Computed values

Ti2NbNi3Cu3Al3 [Imm2], at 20 GPa | GGA-PBEsol | volume per atom: 11.8 Å³/atom
platinum ditelluride [P63mc] | rev-vdW-DF2 | volume per atom: 26.2 Å³/atom; vs measured: PtTe2 (P-3m1): volume 24.43 Å³/atom (diffraction)